{"formula": "Mg8PdZn2", "sg": "C2/m", "xc": "DFT (r2SCAN)", "resistivity–mean free path product along the worst axis [×10⁻¹⁶ Ω m²]": 16.3}
{"formula": "RhCo4Ta", "sg": "F-43m, no. 216", "xc": "DFT (r2SCAN)", "remark": "metallic, and in good metals electrons carry most of the heat", "B/G": 3.01, "longitudinal speed of sound [km/s]": 5.35, "transverse speed of sound [km/s]": 2.57, "average sound velocity [km/s]": 2.88, "Debye temp. [K]": 372, "minimum lattice thermal conductivity κ_min [W/(m·K)]": 1.1}
{"formula": "InMnCsTe3", "sg": "C2/c, no. 15", "experiment": "volume = 38.62 Å³/atom (293 K, diffraction)", "xc": "r2SCAN+rVV10", "volume per atom [Å3/atom]": 38.7}
{"formula": "YCa2SrS4", "sg": "P2/m, no. 10", "xc": "DFT (r2SCAN)", "4d-projected local density of states at the Fermi level per eV per strontium atom": 0.26, "3d-projected local density of states at the Fermi level per eV per calcium atom": 0.25, "4d-projected local density of states at the Fermi level per eV per yttrium atom": 0.86, "3p-projected local density of states at the Fermi level per eV per sulfur atom": 0.034}
{"formula": "AuAgPd2", "sg": "Imma, no. 74", "xc": "DFT (r2SCAN)", "DOS at the Fermi level (SOC included) [per eV per atom]": 0.50}
{"formula": "NpRb3Sb2Te6", "sg": "C2/m, no. 12", "xc": "r2SCAN+rVV10", "electric field gradient V_zz at Sb [×10²¹ V/m²]": -2.30, "asymmetry parameter of the electric field gradient at Sb": 0.01, "Sb quadrupolar coupling constant C_Q (absolute value) [MHz]": 30.1, "highest-frequency Sb NQR line [MHz]": 9.04}
{"formula": "Sn3PdRh4La2", "sg": "P-4m2, no. 115", "xc": "DFT (r2SCAN)", "average QTAIM atomic volume of La [Å3]": 21.7, "average QTAIM atomic volume of Rh [Å3]": 21.1, "average QTAIM atomic volume of Pd [Å3]": 19.8, "average QTAIM atomic volume of Sn [Å3]": 20.9}
{"formula": "SrNi2P2O8", "sg": "P-1, no. 2", "xc": "r2SCAN+U", "Néel point [K]": 6.7, "mean-field estimate of the ordering temperature [K]": 18, "Curie-Weiss temperature θ_CW [K]": -5.6, "magnon band width [meV]": 6.8, "maximum magnon velocity v_max [km/s]": 1.8}
{"formula": "InI", "sg": "Cmcm, no. 63", "xc": "r2SCAN+rVV10", "incompressibility [GPa]": 19}
{"formula": "C14H14Cl2N4Pb", "sg": "P2/c, no. 13", "xc": "r2SCAN+rVV10", "in-plane m_e* [m0]": 12, "density-of-states mass of conduction electrons [m0]": 8.4, "effective density of states in the conduction band at 300 K [cm⁻³]": 6.1e+20, "energy of the next conduction band above the lowest one [eV]": 0.00, "m_h* [m0]": 5.6, "hole mass m_h along the layers [m0]": 5.1}
{"formula": "PaLa2K3Se6", "sg": "C2/m, no. 12", "xc": "r2SCAN+rVV10", "calculated band-gap energy [eV]": 0.00}
{"formula": "γs-FeLi2SiO4", "xc": "r2SCAN+U", "elastic modulus c11 [GPa]": 195, "elastic modulus c12 [GPa]": 62.0, "elastic modulus c13 [GPa]": 94.1, "elastic modulus c22 [GPa]": 124, "elastic modulus c23 [GPa]": 59.5, "elastic modulus c33 [GPa]": 169}
{"formula": "Sc4As3Te", "sg": "P63/mmc, no. 194", "xc": "DFT (r2SCAN)", "elastic shear modulus [GPa]": 57.2, "E-modulus [GPa]": 140, "ν": 0.23, "D_calc [g cm⁻³]": 5.10, "bulk modulus B [GPa]": 85.4, "Ranganathan–Ostoja-Starzewski anisotropy index": 0.14}
{"formula": "Ga4Mn2Hf", "sg": "I4/mmm, no. 139", "xc": "DFT (r2SCAN)", "electric field gradient V_zz at Hf [×10²¹ V/m²]": 13.7, "asymmetry parameter of the electric field gradient at Hf": 0.01, "Hf quadrupolar coupling constant C_Q (absolute value) [MHz]": 1116, "highest-frequency Hf NQR line [MHz]": 239, "electric field gradient V_zz at Mn [×10²¹ V/m²]": -5.57, "asymmetry parameter of the electric field gradient at Mn": 0.03}
{"formula": "Zn4Ag3", "sg": "P63/m, no. 176", "xc": "DFT (r2SCAN)", "unscreened free-electron (Drude) plasma energy [eV]": 7.39, "smallest principal value of unscreened ħω_p [eV]": 6.68, "ħω of the lowest plasmon [eV]": 9.48, "−ε′/ε″ (633 nm)": 2.2, "solar absorptance at zero transmittance [%]": 19, "T_vis of a 10 nm film [%]": 36}
{"formula": "Bi2AlRb3", "sg": "Ibam, no. 72", "xc": "r2SCAN+rVV10", "heat of formation [eV atom⁻¹]": -0.45}